## IrMoTaSc (space group F-43m)
LDA results
calculated band gap: 0.0 eV

## Sc₅RbTe₄Se₄ (space group Cm), +3.6% (001) biaxial strain, out-of-plane dimension fixed
HSE06 results
calculated band gap: 1.6 eV

## ZnYPTe (space group R-3m)
HSEsol results
calculated band gap: 0.5 eV

## CuNiCo (space group P3m1), under 12 GPa pressure
LDA results
calculated band gap: 0.0 eV

## RbLiGeF6 (space group P312)
r2SCANh results
calculated band gap: 8.4 eV

## calcium manganite (space group Cmcm)
PBEsol results
calculated band gap: 0.5 eV
measured: CaMnO3 (Pnma): optical gap 1.55 eV (at room temperature, from the onset of optical conductivity)

## SnPS₃ (space group R-3)
TPSSh results
calculated band gap: 2.1 eV

## Al₄TlRh₅ (space group P4/mmm), [100], [001] shear strain component = +1.2%
HSE06 results
calculated band gap: 0.0 eV